D022 titanium trialuminide, under an applied pressure of 3 GPa by EAM (force field) (remark: doubtful: it relaxed to a cell whose proportions differ from the given one's by over 8%; without LO-TO splitting) -> top zone-centre optical mode 408 cm⁻¹
WCo2Ag [P4/mmm] by r²SCAN (remark: without LO-TO splitting) -> top zone-centre optical mode 274 cm⁻¹
zinc-blende ZnS by GGA-PBEsol (remark: without LO-TO splitting) -> top zone-centre optical mode 280 cm⁻¹ [expt.: highest zone-centre phonon = 276.9 cm⁻¹ (inelastic neutron scattering at room temperature)]
RuPtAgTi [F-43m] by GGA-PBEsol (remark: without LO-TO splitting) -> top zone-centre optical mode 200 cm⁻¹
sodium yttrium sulfide [R-3m] by GGA-PBEsol (remark: without LO-TO splitting) -> top zone-centre optical mode 272 cm⁻¹ [expt.: highest zone-centre phonon = 279 cm⁻¹ (powder, Raman)]
tetragonal barium peroxide, +3% [110]/[001] shear strain by GGA-PBEsol (remark: without LO-TO splitting) -> top zone-centre optical mode 915 cm⁻¹ [expt.: unstrained BaO2 (I4/mmm): highest zone-centre phonon = 843 cm⁻¹ (powder, Raman)]
TaNbRu2 [P4/mmm] by MACE-MPA-0 (machine-learned potential) (remark: without LO-TO splitting) -> top zone-centre optical mode 183 cm⁻¹
TaRuN [P4/nmm] by GGA-PBEsol (remark: without LO-TO splitting) -> top zone-centre optical mode 580 cm⁻¹
GaInAs2 [R-3m] by GGA-PBEsol (remark: without LO-TO splitting) -> top zone-centre optical mode 146 cm⁻¹
HfNbGe2 [P4/mmm] by PET-MAD-S 1.6 (machine-learned potential) (remark: without LO-TO splitting) -> top zone-centre optical mode 254 cm⁻¹
GaAl2Sb3 [I-4m2] by GGA-PBEsol (remark: without LO-TO splitting) -> top zone-centre optical mode 334 cm⁻¹
wurtzite CdS [P63mc], at 1 GPa by GGA-PBEsol (remark: without LO-TO splitting) -> top zone-centre optical mode 302 cm⁻¹ [expt.: CdS (F-43m): highest zone-centre phonon = 246 cm⁻¹ (film, 4.1 nm, 100 K, in situ resonant Raman)]
6H-silicon carbide, uniaxially strained by +1.5% along [0001] by GGA-PBEsol (remark: without LO-TO splitting) -> top zone-centre optical mode 913 cm⁻¹ [expt.: unstrained SiC (3C (zinc blende), F-43m): highest zone-centre phonon = 797.5 cm⁻¹ (292 K, FTIR reflectance)]
LaIn3 [Pm-3m] by GGA-PBEsol (remark: without LO-TO splitting) -> top zone-centre optical mode 146 cm⁻¹
β-nickel monoaluminide, under an applied pressure of 7.5 GPa by GGA-PBEsol (remark: without LO-TO splitting) -> top zone-centre optical mode 328 cm⁻¹
tetragonal strontium tungstate by PET-OMAD-S (machine-learned potential) (remark: without LO-TO splitting) -> top zone-centre optical mode 906 cm⁻¹ [expt.: highest zone-centre phonon = 921 cm⁻¹ (room-temperature Raman scattering)]
NbZrRuC [P-6m2] by GGA-PBEsol (remark: without LO-TO splitting) -> top zone-centre optical mode 597 cm⁻¹
delafossite ScCuO2 [R-3m] by GGA-PBEsol (remark: without LO-TO splitting) -> top zone-centre optical mode 696 cm⁻¹
γ-titanium aluminide, under an applied pressure of 2 GPa by EAM (force field) (remark: without LO-TO splitting) -> top zone-centre optical mode 426 cm⁻¹
AgAuS [Cmcm] by DFT-LDA (remark: doubtful: it relaxed to a cell whose proportions differ from the given one's by over 8%; without LO-TO splitting) -> top zone-centre optical mode 278 cm⁻¹
Al2BP3 [I-4m2], uniaxially strained by +1% along [100] by GGA-PBEsol (remark: without LO-TO splitting) -> top zone-centre optical mode 637 cm⁻¹
hexagonal hafnium diboride by GGA-PBE (remark: without LO-TO splitting) -> top zone-centre optical mode 801 cm⁻¹
antifluorite Mg2Sn [Fm-3m] by PET-OMat-S (machine-learned potential) (remark: without LO-TO splitting) -> top zone-centre optical mode 205 cm⁻¹ [expt.: highest zone-centre phonon = 221 cm⁻¹ (antifluorite, ceramic, 300 K, Raman spectroscopy)]
Ag2CuIn [I-4m2] by PET-MAD-S 1.6 (machine-learned potential) (remark: without LO-TO splitting) -> top zone-centre optical mode 169 cm⁻¹
Zn2STe [P3m1], under an applied pressure of 2 GPa by GGA-PBEsol (remark: without LO-TO splitting) -> top zone-centre optical mode 311 cm⁻¹
HfAl2 [P6/mmm] by PET-MAD-S 1.6 (machine-learned potential) (remark: without LO-TO splitting) -> top zone-centre optical mode 391 cm⁻¹
CdIrSi3 [I4mm] by GGA-PBEsol (remark: without LO-TO splitting) -> top zone-centre optical mode 419 cm⁻¹
TaMo3 [P4/mmm] by GGA-PBEsol (remark: without LO-TO splitting) -> top zone-centre optical mode 256 cm⁻¹
HfZrB2 [P4/mmm] by MACE-MPA-0 (machine-learned potential) (remark: without LO-TO splitting) -> top zone-centre optical mode 339 cm⁻¹
AlB2-type vanadium diboride [P6/mmm], uniaxially strained by +1.5% along [11-20] by GGA-PBEsol (remark: without LO-TO splitting) -> top zone-centre optical mode 935 cm⁻¹
TaScS2 [P-6m2] by PET-OMat-S (machine-learned potential) (remark: without LO-TO splitting) -> top zone-centre optical mode 393 cm⁻¹
cobalt(II) telluride [P63/mmc] by PET-OMat-S (machine-learned potential) (remark: without LO-TO splitting) -> top zone-centre optical mode 215 cm⁻¹